hexagonal Laves phase zirconium dialuminide was studied in PBE0, where its a equals 5.273 angstrom and its c equals 8.727 angstrom. Experimentally, it has a = 5.282, c = 8.748 Å (Zn2Mg type). δ-yttrium dihydride was studied in LAK, where its a equals 5.254 angstrom. When it is measured, a = 5.205 Å (CaF2 type). Within DFT-HSE06, fluorite-type mercuric fluoride is found to have an a of 5.566 angstrom. When HgF2 (Fm-3m) is measured, a = 5.54 Å (fluorite type). Th$_2$Se$_5$ (space group #60) was studied in B3LYP, where its a equals 8.161 angstrom, its b lattice parameter equals 10.833 angstrom and its c equals 8.169 angstrom. Measurements on it find a = 7.922, b = 10.716, c = 7.938 Å (diffraction, on the paper's own axes). Cs2SnP2Se6 (space group P21/c) was studied in AM05, where its a equals 10.362 angstrom, its b lattice parameter equals 13.327 angstrom, its c equals 11.162 angstrom and its lattice angle β equals 94.85 degrees. Within DFT-PBE, ferruccite (sodium tetrafluoroborate) (space group #63) is found to have an a of 6.978 angstrom, a b lattice parameter of 6.330 angstrom and a c of 6.965 angstrom. When it is measured, a = 6.842, b = 6.272, c = 6.795 Å (293 K, synchrotron powder XRD, on the paper's own axes). SrHI$_3$O$_9$ (space group #14) was studied in PBE+D3, where its a equals 7.101 angstrom, its b lattice parameter equals 16.048 angstrom, its c equals 7.374 angstrom and its lattice angle β equals 93.25 degrees. Within vdW-DF2, barium-I is found to have an a of 5.046 angstrom. As measured, it has a = 5.025 Å (cI2). Ba2ZnSi2O7 (space group C2/c) was studied in DFT-HSE06, where its a equals 8.450 angstrom, its b lattice parameter equals 10.753 angstrom, its c equals 8.466 angstrom and its lattice angle β equals 110.86 degrees. K$_2$Mn(SO$_4$)$_2$·2H$_2$O (space group #2) was studied in LAK, where its a equals 6.489 angstrom, its b lattice parameter equals 7.244 angstrom, its c equals 10.697 angstrom, its unit-cell parameter α equals 72.61 degrees, its lattice angle β equals 74.15 degrees and its unit-cell parameter γ equals 70.24 degrees. TiAg$_2$Cs$_2$S$_4$ (space group #132) was studied in DFT-r2SCAN, where its a equals 6.060 angstrom and its c equals 13.798 angstrom. Measurements on it find a = 6.024, c = 13.566 Å (153 K, X-ray diffraction). wolframite-type manganese tungstate was studied in DFT-r2SCAN, where its a equals 4.776 angstrom, its b lattice parameter equals 5.747 angstrom, its c equals 4.984 angstrom and its lattice angle β equals 91.07 degrees. Experiment gives MnWO4 (P2/c) a = 4.823, b = 5.753, c = 4.992 Å (monoclinic wolframite, 1.5 K, diffraction, on the paper's own axes). Within SCAN, CrCl3 (space group C2/m) is found to have an a of 5.997 angstrom, a b lattice parameter of 10.385 angstrom, a c of 6.260 angstrom and a lattice angle β of 107.93 degrees. Experiment gives it a = 5.958, b = 10.333, c = 6.11 Å (powder X-ray diffraction with Si standard, on the paper's own axes). Within DFT-PBEsol, benitoite (TiBaSi$_3$O$_9$) is found to have an a of 6.629 angstrom and a c of 9.819 angstrom. In the lab, TiBaSi3O9 (P-6c2) shows a = 6.6, c = 9.71 Å (benitoite). Within DFT-r2SCAN, PrNi (space group Cmcm) is found to have an a of 3.856 angstrom, a b lattice parameter of 10.713 angstrom and a c of 4.311 angstrom. Experiment gives it a = 3.831, b = 10.543, c = 4.369 Å (diffraction, on the paper's own axes). Within vdW-DF2, antifluorite magnesium stannide (space group #225) is found to have an a of 6.931 angstrom. Experimentally, Mg2Sn (Fm-3m) has a = 6.765 Å (antifluorite, 298 K). AlNiY (space group #189) was studied in DFT-PBEsol, where its a equals 6.872 angstrom and its c equals 3.877 angstrom. As measured, it has a = 7.04, c = 3.84 Å (ZrNiAl type). Within HSEsol, Ba2YCu4O8 (space group Cmmm) is found to have an a of 3.814 angstrom, a b lattice parameter of 27.086 angstrom and a c of 3.823 angstrom. Experiment gives it a = 3.842, c = 27.235 Å (orthorhombic Y124, Ammm, ceramic, Ammm setting, X-ray diffraction, on the paper's own axes). Within MS2, alpha-InCl (space group P213) is found to have an a of 12.194 angstrom. Measurements on InCl (P213) find a = 12.37 Å (cubic). Within OFR2, Rh$_2$Si (space group #62) is found to have an a of 5.408 angstrom, a b lattice parameter of 3.918 angstrom and a c of 7.377 angstrom. Experimentally, Rh2Si (Pnma) has a = 5.41, b = 3.93, c = 7.38 Å (X-ray diffraction, on the paper's own axes). Within DFT-r2SCAN, CrSb2 (space group Pnnm) is found to have an a of 6.084 angstrom and a b lattice parameter of 6.957 angstrom. In experiments on it, a = 6.028, b = 6.874, c = 3.272 Å (powder, on the paper's own axes). bismuth thiophosphate (BiPS$_4$) (space group #73) was studied in DFT-PBE, where its a equals 11.353 angstrom, its b lattice parameter equals 10.800 angstrom and its c equals 19.914 angstrom. In experiments on it, a = 10.601, b = 11.112, c = 19.661 Å (diffraction, on the paper's own axes). Within rev-vdW-DF2, CoS2 (space group Pa-3) is found to have an a of 5.480 angstrom. In experiments on it, a = 5.535 Å. orthorhombic copper germanate was studied in HSEsol, where its a equals 8.539 angstrom, its b lattice parameter equals 2.926 angstrom and its c equals 4.814 angstrom. As measured, it has a = 8.475, b = 2.943, c = 4.802 Å (on the paper's own axes). Within DFT (LDA), SnP2S6 (space group R3) is found to have an a of 5.920 angstrom and a c of 18.806 angstrom. As measured, it has a = 5.999, c = 19.424 Å (layered rhombohedral R3, hexagonal setting). dhcp La (space group P63/mmc) was studied in r²SCANh, where its a equals 3.800 angstrom and its c equals 12.197 angstrom. In experiments on it, a = 3.77, c = 12.159 Å (double hcp, 298 K). Within PBE0, vysotskite (PdS) (space group P42/m) is found to have an a of 6.452 angstrom and a c of 6.618 angstrom. Measurements on PdS (P42/m) find a = 6.43, c = 6.63 Å (tetragonal). Within BLYP, RbC8 (space group Fddd) is found to have an a of 4.985 angstrom, a b lattice parameter of 8.638 angstrom and a c of 23.983 angstrom. Measurements on RbC8 (Fddd) find a = 4.95, c = 22.78 Å (on the paper's own axes). Within DFT-PBEsol, ScAlO3 perovskite (space group Pnma) is found to have an a of 5.220 angstrom, a b lattice parameter of 7.209 angstrom and a c of 4.918 angstrom. Measurements on it find a = 5.231, b = 7.2, c = 4.936 Å (293 K, diffraction, on the paper's own axes). Within r²SCANh, β-gallium oxide is found to have an a of 12.218 angstrom, a b lattice parameter of 3.029 angstrom, a c of 5.793 angstrom and a lattice angle β of 103.82 degrees. When it is measured, a = 12.214, b = 3.037, c = 5.798 Å (beta (monoclinic), on the paper's own axes). Within DFT-r2SCAN, chalcopyrite AgGaS2 (space group I-42d) is found to have an a of 5.758 angstrom and a c of 10.384 angstrom. In experiments on it, a = 5.755, c = 10.28 Å (chalcopyrite, 298 K). ulexite (NaCaB$_5$O$_6$(OH)$_6$·5H$_2$O) was studied in HSE06+D3, where its a equals 6.579 angstrom, its b lattice parameter equals 8.680 angstrom, its c equals 12.701 angstrom, its unit-cell parameter α equals 105.21 degrees, its lattice angle β equals 90.46 degrees and its unit-cell parameter γ equals 108.69 degrees.